GaSe, two-dimensional structure | HSE06@PBE | IP 6.3 eV
SnGeSi3 (space group R3m) | PET-OMat-S (machine-learned potential) | V/N 24 Å^3/atom
diamond-cubic Ge | CHGNet 0.3.0 (machine-learned potential) | G_Hill 4.32 GPa | VRH-averaged elastic modulus E 12.61 GPa | energy difference ΔE with respect to the P63/mmc phase 0.39 meV/atom | Poisson's ratio (Hill) 0.461 | Vickers hardness (empirical model) 0.652 GPa | polycrystalline longitudinal sound velocity 3.429 km/s [lab value: shear modulus 54.8 GPa, Young's modulus 133 GPa (single crystal, 298 K, whisker, along its axis), Poisson's ratio 0.279, microindentation hardness 7.644 GPa, longitudinal speed of sound 5400 m/s]
K3NaAg8 (space group P3m1) | PET-OMat-S (machine-learned potential) | G_Hill 14.55 GPa | VRH-averaged elastic modulus E 37.77 GPa | elastic constant C11 53.99 GPa | elastic constant C12 24.98 GPa | elastic constant C13 19.21 GPa | elastic constant C33 47.67 GPa
hexagonal Mg2Ni (space group P6222, no. 180) | PET-OMat-S (machine-learned potential) | V/N 17 Å^3/atom [lab value: volume 17.17 Å³/atom (diffraction)]
Ni2AgSn (space group Fm-3m, no. 225), +2.4% biaxial strain in the (111) plane | PBEsol | total DOS at the Fermi energy 0.576 states/eV per atom | ⟨vF⟩ 6.134 10⁵ m/s | E_strained − E_unstrained 13.99 meV/atom | average in-plane normal stress (+ tensile, − compressive) 6.393 GPa
ordered Mg0.5Zn0.5Se (space group R3m, no. 160) | LAK | V/N 25 Å^3/atom
La5Pb3 (space group P63/mcm, no. 193) | PET-MAD-S 1.6 (machine-learned potential) | ΔHf -0.7 eV/atom [lab value: formation enthalpy -575.7 kJ/mol, or -0.7458 eV/atom (direct isoperibol calorimetry)]
ordered GaSb0.25As0.75 (space group P-43m, no. 215), -3% uniaxial strain along [110] | PBEsol | E_strained − E_unstrained 7.186 meV/atom | uniaxial stress (tension positive) -3.222 GPa
Pb2CoZnS4 (space group P4/mmm) | PBEsol | V/N 24 Å^3/atom
Mo2Co2NiSi4 (space group P3m1, no. 156), -3% biaxial strain in the (0001) plane | PBEsol | out-of-plane strain ε⊥ for the (0001) orientation 2.829 %
BiVS4 (space group P-6m2, no. 187) | LDA | average DOS within approximately ±0.2 eV of the Fermi level 0.772 states/eV per atom | spin polarization near EF -28.31 % | maximum site-projected spin moment 0.614 Bohr magnetons
Ag6InAu (space group P4/mmm, no. 123) | PBEsol | V/N 17 Å^3/atom
NbZrSi2O8 (space group I-4m2, no. 119), -3% biaxial strain in the (110) plane | PBEsol | calculated band gap Eg 0.0 eV
wurtzite ZnSe (space group P63mc), +2% biaxial strain in the (0001) plane | PBE | calculated band gap Eg 1.1 eV [lab value: unstrained ZnSe (P63mc): band gap 2.87 eV (single crystal, 15 K, optical transmission)]
TaS2, sheet | PBEsol | E_vac − EF 6.0 eV
SnSi3 (space group P-4m2), -1% biaxial strain in the (110) plane | PBEsol | lowest zone-center optical phonon frequency (negative if imaginary) 83.83 cm⁻¹
Ni3IrGe2Si2 (space group I4mm, no. 107), -1% uniaxial strain along [110] | PBE | lattice parameter a 4.630 Å | lattice constant c 9.814 Å | ρ 8.997 g/cm3 | mean nearest-neighbor separation 2.431 Å | shortest Si–X distance (X in the first shell) 2.444 Å | distance from Si to its farthest first-shell neighbor 2.466 Å
WP (space group P63mc, no. 186) | PET-MAD-S 1.6 (machine-learned potential) | ΔHf 0.2 eV/atom
ZrNBr (space group Pmmn), +1.6% biaxial strain in the (001) plane | r²SCAN+D3(BJ) | distance from Zr to its farthest first-shell neighbor 2.164 Å | out-of-plane strain ε⊥ for the (001) orientation -1.385 %
V4CN3 (space group Pmmm, no. 47) | PBE | average DOS within approximately ±0.2 eV of the Fermi level 0.746 states/eV per atom
SnZrF6, two-dimensional structure | HSE06@PBE | calculated min. direct gap 6.520 eV
Mn2Co3Ni3 (space group P4mm) | SevenNet-0 (machine-learned potential) | V/N 11 Å^3/atom
HfZrC2 (space group R-3m) | PBEsol | average DOS within approximately ±0.2 eV of the Fermi level 0.150 states/eV per atom